DFT results

r²SCAN run on YNiSi2 [R-3m, no. 166] finished: formation energy from the elements = -0.8 eV atom⁻¹
HSE run on Ta4WN5 [P-6m2, no. 187] finished: formation energy from the elements = -1.0 eV atom⁻¹
MS-PBEl run on WCdInF6 [P312] (remark: doubtful: it relaxed to a cell whose proportions differ from the given one's by over 8%) finished: formation energy from the elements = -1.8 eV atom⁻¹
LAK run on RhAl [P4/mmm] finished: formation energy from the elements = -1.1 eV atom⁻¹; vs experimental value: RhAl (Pm-3m): formation enthalpy = -212.7 kJ/mol (powder, direct synthesis calorimetry)
BLYP run on Zr3Nb2WN6 [P3m1, no. 156] (remark: doubtful: it includes the strain energy of another functional's geometry) finished: formation energy from the elements = -1.3 eV atom⁻¹
BLYP run on Hf5Pd [P4/mmm, no. 123] finished: formation energy from the elements = -0.2 eV atom⁻¹
r2SCAN+SOC run on ordered Hf2.5Zr0.5GaN [Amm2, no. 38] finished: formation energy from the elements = -1.1 eV atom⁻¹
r2SCAN-L run on TaMoAu2 [Cmmm, no. 65] finished: formation energy from the elements = 0.2 eV atom⁻¹